Calculated properties

SnSi5Ge6 in P-4m2, +1.12% shear strain between [110] and [001]
functional: GLLB-SC
conduction-band effective mass: 0.30 m_0

MnIn2O4 in Fd-3m
functional: HSE06 hybrid DFT
computed smallest valence-to-conduction band gap at the same k-point: 2.206 eV
largest atomic spin magnetic moment: 4.105 μB

cubic CaTiO$_3$ in Pm$\bar{3}$m, lattice fixed to that of PbTiO$_3$
functional: B3LYP
computed energy band gap: 3.61 eV
measured: unstrained CaTiO3 (perovskite, Pnma): band gap 3.56 eV

cubic perovskite AlBiO3 in Pm-3m
functional: DFT (PBEsol)
conduction-band effective mass: 0.19 m_0

SrPbY4O8 in Amm2
functional: r2SCAN meta-GGA
conduction-band effective mass: 0.84 m_0

wurtzite AlSb in P63mc
functional: TPSS
total energy per atom referenced to the zinc-blende (B3) structure: 3.06 meV atom⁻¹

rhombohedral Bi2Se3 in R-3m
functional: PBE+D3(BJ)
V/N: 28.1 A^3/atom
measured: volume 28.38 Å³/atom (diffraction)

tetragonal Sr$_3$Hf$_3$In$_2$C$_2$ in P$\bar{4}$m2
functional: DFT (PBEsol)
V/N: 22.6 A^3/atom

CuPt-ordered InAs$_{0.5}$Sb$_{0.5}$ in R3m, under biaxial strain of +1% in the (10$\bar{1}$0) plane
functional: DFT (PBEsol)
computed energy band gap: 0.00 eV
measured: InAs0.5Sb0.5 (alloy, zinc blende, F-43m): band gap 0.11 eV (film, 5 K, magneto-infrared transmission)

InGa3Al2N6 in Cm
functional: PBE+D3(BJ)
computed energy band gap: 1.78 eV

CuPt-ordered GaP$_{0.5}$As$_{0.5}$ in R3m
functional: GFN1-xTB (tight binding)
relative energy taking the P3m1 atomic ordering with 33% unlike-species pairs as zero: -3.742 meV atom⁻¹

cubic Ca$_2$PbZrO$_6$ in Fm$\bar{3}$m
functional: r2SCAN meta-GGA
crystallographic density D$_x$: 5.507 g/cc
⟨d$_{NN}$⟩: 2.231 Å
unit cell dimension a: 8.303 Å
⟨d$_{NN}$⟩ (Ca site, 12-fold coordination): 2.936 Å

AuSbSe2 in P3m1
functional: revTPSS
remark: doubtful: it includes the strain energy of another functional's geometry
E$_{form}$: 0.14 eV atom⁻¹

trigonal Ag$_3$HBr$_2$ in P$\bar{3}$m1
functional: DFT (PBE)
E$_{form}$: -0.06 eV atom⁻¹

TiGePTe2, sheet, -2% biaxial strain in its plane
functional: PET-OMat-S (machine-learned potential)
remark: without LO-TO splitting
highest-frequency Γ mode without LO–TO splitting: 282 cm^-1

thortveitite-type Sc$_2$Si$_2$O$_7$
functional: DFT (PBE)
conduction-band effective mass: 2.06 m_0

galena (PbS) in Fm-3m, -0.75% biaxial strain in the (001) plane
functional: optB86b-vdW
remark: without LO-TO splitting
highest-frequency Γ mode without LO–TO splitting: 86 cm^-1
measured: unstrained PbS (Fm-3m): highest zone-centre phonon 65 cm⁻¹ (at 300 K)

monoclinic Co$_2$Ni$_3$Cu$_2$ in Cm, +1.6% uniaxial deformation along [001]
functional: PET-OMat-S (machine-learned potential)
V/N: 11.1 A^3/atom

monoclinic NiCo$_2$S$_4$ in C2/m
functional: revPBE
V/N: 14.7 A^3/atom

LuTe2 in P4/nmm
functional: r2SCAN meta-GGA
crystallographic density D$_x$: 8.437 g/cc
⟨d$_{NN}$⟩: 3.108 Å
unit cell dimension a: 4.410 Å
length of lattice vector c: 8.708 Å
mean radius of the first coordination shell around the tellurium site: 3.189 Å
measured: a = 4.222, c = 8.807 Å (Cu2Sb type)

GeS, sheet, +1% biaxial strain in its plane
functional: MS2
remark: without LO-TO splitting
highest-frequency Γ mode without LO–TO splitting: 360 cm^-1

tetragonal TiTaAgCu$_2$ in I4mm
functional: r2SCAN meta-GGA
V/N: 15.0 A^3/atom

orthorhombic SrZrO$_3$ in Pnma, under biaxial strain of +1.5% in the (001) plane
functional: rigid-ion Morse (force field)
ΔE vs. the undeformed cell: 5.564 meV atom⁻¹
mean in-plane stress (negative in compression): 4.220 GPa

tetragonal YVAs$_2$ in P4/mmm, under biaxial strain of -3% in the (001) plane
functional: DFT (PBEsol)
net spin moment: 0.00 μB/atom

VWGe2Si2 in P4/mmm, +1% biaxial strain in the (001) plane
functional: DFT (PBEsol)
V/N: 13.9 A^3/atom

monoclinic Co$_6$Pd in C2/m, under biaxial strain of -3% in the (100) plane
functional: DFT (PBE)
net spin moment: 1.45 μB/atom

ordered GaSe$_{0.75}$S$_{0.25}$, two-dimensional structure, -1% in-plane biaxial strain
functional: PET-OMat-S (machine-learned potential)
ΔE vs. the undeformed cell: 1.758 meV atom⁻¹
average in-plane stress (tensile positive): -0.928 N/m

Ga2AsSb in P-4m2, at 1 GPa
functional: DFT (PBEsol)
DOS within ~0.2 eV of E$_F$: 0.394 states/eV per atom

cubic CoAl$_3$ in Pm$\bar{3}$m
functional: DFT (PBE)
DOS within ~0.2 eV of E$_F$: 0.369 states/eV per atom

CaMg7Si4 in P-43m
functional: DFT (PBE)
minimum optical phonon frequency ω$_{min}$ at the Γ point (imaginary modes negative): 126.8 cm^-1

tetragonal KMgYN$_2$ in P$\bar{4}$m2
functional: DFT-LDA
E$_{form}$: -0.88 eV atom⁻¹

Al4PAs3 in Pmm2
functional: DFT (PBEsol)
bulk modulus B: 76 GPa